Simulation summary

Calculations on a sheet of ordered Ge0.5Si0.5P in Cm, No. 8 (layer count 1) with PBE0@PBE yield a computed energy gap of 3.10 eV.
With PBE+D3, we obtain for AlGa2PAs2 in P1 a computed energy gap of 1.40 eV.
With LDA, we obtain for the (010) surface of Ge2SeTe in Cm (12.1 Å film) a computed energy gap of 0.67 eV.
Measurements on bulk AlN (wurtzite, P63mc) find a band gap of 6.2 eV (300 K, direct). With PBE+D4, we obtain for wurtzite aluminium nitride (10-10) in P6_3mc, No. 186 (10.8 Å thick film) a computed energy gap of 2.69 eV.
With PBEsol, we obtain for Li2BaMgAsPO8 in P3, No. 143 a computed energy gap of 4.30 eV.
Calculations on Ag2CS3 in Cmc2_1, No. 36 with PBE0 yield a computed energy gap of 1.86 eV.
Calculations on Ti3Ag in P6_3/mmc, No. 194 with LDA yield a computed energy gap of 0.00 eV.
Calculations on Ta6GaGe in Pm-3 with PBE yield a computed energy gap of 0.00 eV.
With r2SCAN, we obtain for ordered NbAs1.5P0.5 (010) in Cm, No. 8 (8.3 Å thick film) a computed energy gap of 0.00 eV.
With PBEsol, we obtain for TaV in Pm-3m, No. 221 a computed energy gap of 0.00 eV.
With PBEsol, we obtain for Rb4SrMgZn2F12 in I4/mmm a computed energy gap of 4.69 eV.
Experiment gives NiCl2 (R-3m) a band gap of 4.7 eV. With r2SCAN0, we obtain for CdCl2-type nickelous chloride in R-3m, No. 166 a computed energy gap of 5.79 eV.
In the lab, Si0.5Ge0.5 (alloy, amorphous) shows an optical gap of 1.43 eV (film, hydrogenated a-Si,Ge:H, about 50 at.% Ge, magnetron sputtered, Tauc plot). With PBEsol0, we obtain for zinc-blende Si0.5Ge0.5 in F-43m, No. 216 a computed energy gap of 1.70 eV.
Calculations on a (110) film of calcium monotelluride (CaTe) (approximately 9 Å thick, with Mg on the outermost Ca sites) with PBE yield a computed energy gap of 0.93 eV.
With PBEsol, we obtain for ordered NaTa0.5Nb0.5O3 in P4/m, No. 83 a computed energy gap of 1.92 eV.
Calculations on L12 Fe3Ni in Pm-3m with WC yield a computed energy gap of 0.00 eV.
Measurements on bulk Cu (Fm-3m) find a band gap of 0 eV (a metal, no gap). With rSCAN, we obtain for face-centered cubic copper (111) (8.4 Å thick film) a computed energy gap of 0.00 eV.
Calculations on ordered Ta0.75Nb0.25NO in P1, No. 1 with PBE yield a computed energy gap of 2.02 eV.
With PBEsol, we obtain for the (110) surface of Li3Au in Fm-3m (6.6 Å film) a computed energy gap of 0.00 eV.
With PBE, we obtain for ordered GeS0.25Se0.25Te0.5 in Pmm2, No. 25 a computed energy gap of 0.19 eV.
In the lab, Hf0.5Ti0.5O2 (orthorhombic, Pbcn) shows an optical gap of 3.42 eV (film, as deposited, indirect allowed transition, XPS Hf:Ti 0.48:0.52, optical absorption). Calculations on ordered Hf0.5Ti0.5O2 (001) in P2/c, No. 13 (10.1 Å thick film) with PBEsol yield a computed energy gap of 2.24 eV.
In the lab, SnO2 (P42/mnm) shows a band gap of 3.6 eV (300 K, optical). Calculations on tin(IV) oxide (SnO2) in I-4, No. 82 with LDA yield a computed energy gap of 2.12 eV.
Calculations on ordered HfSn0.5Ge0.5O4 in Immm, No. 71 with HSE06@PBE yield a computed energy gap of 4.00 eV.
With LDA, we obtain for Ge2BiSb3Te8 in Pm a computed energy gap of 0.26 eV.